How well do first-principles methods describe ZnMoO4 (P-1)?

### Band gap
| source | value | notes |
|---|---|---|
| B3LYP | 5.55 eV | calculated |
| HSEsol | 5.24 eV | calculated |
| DFT-r2SCAN | 3.90 eV | calculated |
| r2SCAN+rVV10 | 3.88 eV | calculated |
| DFT-PBEsol | 3.47 eV | calculated |
| DFT (LDA) | 3.34 eV | calculated |
| an optimally tuned hybrid with spin-orbit coupling | 6.23 eV | calculated |
| DFT-PBE | 3.57 eV | calculated |
| PBE0 | 6.08 eV | calculated |
| revPBE | 3.60 eV | calculated |
| r2SCAN+D4 | 3.91 eV | calculated |
| r2SCAN0 | 6.37 eV | calculated |
| DFT-HSE06 | 5.10 eV | calculated |
| GW (G0W0 from r2SCAN) | 5.93 eV | calculated |
| measured | 3.96 eV | optical gap, roughly, as the cut-off of a 2 mm thickness, at an unstated temperature, by optical transmission, on a single crystal |

### Density
| source | value | notes |
|---|---|---|
| DFT-r2SCAN | 4.34 g/cm³ | calculated |
| DFT-HSE06 | 4.26 g/cm³ | calculated |
| r2SCAN+U | 4.34 g/cm³ | calculated |
| measured | 4.34 g/cm³ | - |

### Volume
| source | value | notes |
|---|---|---|
| r2SCAN+U | 14.38 Å³/atom | calculated |
| B3LYP | 15.28 Å³/atom | calculated |
| r2SCAN+rVV10 | 14.14 Å³/atom | calculated |
| DFT-HSE06 | 14.64 Å³/atom | calculated |
| r2SCAN0 | 14.2 Å³/atom | calculated |
| HSEsol | 14.15 Å³/atom | calculated |
| DFT (LDA) | 13.8 Å³/atom | calculated |
| BLYP | 15.84 Å³/atom | calculated |
| DFT-r2SCAN | 14.37 Å³/atom | calculated |
| PBE0 | 14.61 Å³/atom | calculated |
| DFT-PBEsol | 14.37 Å³/atom | calculated |
| r2SCAN+D4 | 14.21 Å³/atom | calculated |
| r2SCANh | 14.3 Å³/atom | calculated |
| DFT-PBE | 15.24 Å³/atom | calculated |
| measured | 14.27 Å³/atom | diffraction |

### Static dielectric constant
| source | value | notes |
|---|---|---|
| r2SCAN0 | 8.19 | calculated |
| PBE+U | 9.25 | calculated |
| BLYP | 9.56 | calculated |
| DFT-PBEsol | 9.12 | calculated |
| r2SCAN+rVV10 | 8.33 | calculated |
| DFT-HSE06 | 9.1 | calculated |
| DFT (LDA) | 9.11 | calculated |
| B3LYP | 8.73 | calculated |
| PBE0 | 9.07 | calculated |
| DFT-r2SCAN | 8.5 | calculated |
| DFT-PBE | 9.2 | calculated |
| r2SCAN+D4 | 8.37 | calculated |
| HSEsol | 8.52 | calculated |
| revPBE | 9.74 | calculated |
| measured | 8.67 | ceramic, microwave frequency |

### Formation energy
| source | value | notes |
|---|---|---|
| DFT-PBEsol | -1.837 eV/atom | calculated |
| DFT-r2SCAN | -1.981 eV/atom | calculated |
| DFT-HSE06 | -1.839 eV/atom | calculated |
| PBE0 | -1.848 eV/atom | calculated |
| DFT-PBE | -1.831 eV/atom | calculated |
| revPBE | -1.735 eV/atom | calculated |
| r2SCAN+U | -1.889 eV/atom | calculated |
| r2SCAN+rVV10 | -1.992 eV/atom | calculated |
| HSEsol | -1.86 eV/atom | calculated |
| B3LYP | -2.026 eV/atom | calculated |
| r2SCAN+D4 | -2.005 eV/atom | calculated |
| r2SCAN0 | -1.953 eV/atom | calculated |
| DFT (LDA) | -2.045 eV/atom | calculated |
| BLYP | -1.984 eV/atom | calculated |
| measured | -1139.7 kJ/mol, or -1.9687 eV/atom | formation enthalpy |